With DFT (r2SCAN), we obtain for InAlS3 (space group R-3) a ρ_calc of 4.024 g/cm³, a mean nearest-neighbor separation of 2.429 Å, an a-axis lattice constant of 6.296 Å, a unit cell dimension c of 17.16 Å and an avg. NN distance at the S site (3 neighbors) of 2.460 Å.
Calculations on ZrMoSe5 (space group I4mm) with DFT-PBEsol yield an E_f of -0.23 eV per atom.
With PBE+U, we obtain for Ca3Co3B4O12 (space group R3) an E_f of -2.64 eV per atom.
With EAM (force field), we obtain for PtCu3Al4 (space group P4/mmm) (remark: doubtful: it relaxed to a cell whose proportions differ from the given one's by over 8%) an elastic tensor component C11 of 62.40 GPa, an elastic tensor component C12 of 96.78 GPa, an elastic tensor component C13 of 86.67 GPa, an elastic tensor component C33 of 178.1 GPa and an elastic tensor component C44 of 41.72 GPa.
With DFT-PBEsol, we obtain for HfSi2GeO8 (space group P-1) an E_f of -2.67 eV per atom.
With PBE+U, we obtain for A-site-ordered perovskite CaCu3Cr4O12 a net magnetization of 0.25 Bohr magnetons per atom.
Calculations on Cu4AlVO6 (space group F222) with DFT-PBE yield a ρ_calc of 5.919 g/cm³, a mean nearest-neighbor separation of 2.000 Å, an a-axis lattice constant of 5.790 Å, a lattice constant b of 9.657 Å, a unit cell dimension c of 17.18 Å and an avg. NN distance at the Cu site (6 neighbors) of 2.275 Å.
With DFT (r2SCAN), we obtain for WMo6C7 (space group P-6m2) ((11-20)-plane biaxial strain: -1.6%) a calculated band-gap energy of 0.00 eV.
With rev-vdW-DF2, we obtain for Si3C2Sn (space group P3m1) (at 2 GPa) an a-axis lattice constant of 3.070 Å, a unit cell dimension c of 10.58 Å, a ρ_calc of 4.364 g/cm³, a mean nearest-neighbor separation of 2.029 Å, a shortest C–neighbor distance in the first coordination shell of 1.862 Å and a maximum distance from C to its first-shell neighbors of 1.918 Å.
Calculations on Rh2Al5 (space group P63/mmc) (+1.5% biaxial strain in the (10-10) plane) with PET-MAD-S 1.6 (machine-learned potential) yield a strain energy per atom of 5.180 meV/atom and a mean in-plane stress σ∥ (positive = tensile) of 3.552 GPa.
With GFN1-xTB (tight binding), we obtain for Ga5AlSbAs5 (space group Pm) a lowest ω_opt(Γ) (< 0 if imaginary) of 19.75 1/cm.
Calculations on WN (space group P63/mmc) (+0.75% uniaxial strain along [1-100]) with optB88-vdW yield a calculated band-gap energy of 0.00 eV.
Calculations on Al2CS (space group R3m) with DFT (LDA) yield an a-axis lattice constant of 3.409 Å, a unit cell dimension c of 17.87 Å, a ρ_calc of 2.715 g/cm³, a mean nearest-neighbor separation of 2.019 Å, a shortest C–neighbor distance in the first coordination shell of 1.889 Å and a maximum distance from C to its first-shell neighbors of 2.002 Å.
With DFT (r2SCAN), we obtain for InAu3O2 (space group Pmma) an a-axis lattice constant of 7.633 Å, a lattice constant b of 6.121 Å, a unit cell dimension c of 4.959 Å, a ρ_calc of 10.57 g/cm³, a mean nearest-neighbor separation of 2.094 Å and a shortest In–neighbor distance in the first coordination shell of 2.381 Å.
Calculations on TaNb3S4Se4 (space group P3m1) ((0001) in-plane biaxial strain of +3.6%, no out-of-plane cell relaxation) with GFN1-xTB (tight binding) (remark: doubtful: the average over energy may be far from the value at the Fermi level itself, and can even change the other way) yield a D(E) averaged from about 0.4 eV below to about 0.4 eV above EF of 0.968 states/eV per atom.
With MACE-MPA-0 (machine-learned potential), we obtain for Na2ZnO2 (space group Ibam) an E_f of -1.47 eV per atom. Measurements on Na2ZnO2 (phase not stated) find a formation enthalpy of -188 kcal/mol (298 K).
With RPBE+D3, we obtain for GaAlNP (space group Pmc2_1) ((001) in-plane biaxial strain of +1.5%, no out-of-plane cell relaxation) a strain energy per atom of 5.849 meV/atom and a mean in-plane stress σ∥ (positive = tensile) of 3.920 GPa.
With DFT-PBE, we obtain for BaZrFe4P4 (space group C2/m) a D(E) averaged from about 0.2 eV below to about 0.2 eV above EF of 0.624 states/eV per atom.
Calculations on an isolated sheet of ordered Sn0.5Ge0.5Se (+1.2% in-plane biaxial strain) with GLLB-SC yield a me* of 0.24 m₀.
With DFT-PBE, we obtain for Nd2NiO4 (space group I4/mmm) (remark: not the ground state) an a-axis lattice constant of 3.788 Å, a unit cell dimension c of 12.45 Å, a ρ_calc of 7.640 g/cm³, a mean nearest-neighbor separation of 2.099 Å, a shortest Nd–neighbor distance in the first coordination shell of 2.283 Å and a maximum distance from Nd to its first-shell neighbors of 2.726 Å. In the lab, it shows a = 3.854, c = 12.214 Å (diffraction).
Calculations on Fe3Co2Mn (space group P-3m1) with DFT-PBEsol yield a net magnetization of 2.07 Bohr magnetons per atom.
Calculations on TaSi2C3 (space group P3m1) ((0001)-plane biaxial strain: -1%) with DFT-PBEsol yield a D(E) averaged from about 0.2 eV below to about 0.2 eV above EF of 0.422 states/eV per atom, a strain energy per atom of 3.787 meV/atom and a mean in-plane stress σ∥ (positive = tensile) of -5.112 GPa.
Calculations on Cd2YNbO6 (space group Cc) with DFT (r2SCAN) yield a ρ_calc of 5.649 g/cm³, a mean nearest-neighbor separation of 2.048 Å, an a-axis lattice constant of 12.28 Å, a lattice constant b of 8.229 Å, a unit cell dimension c of 6.202 Å and a conventional unit cell angle β of 109.4 deg.
With DFT-PBE, we obtain for SnGeSiCO8 (space group Imm2) (remark: doubtful: it includes the strain energy of another functional's geometry) an E_f of -1.38 eV per atom.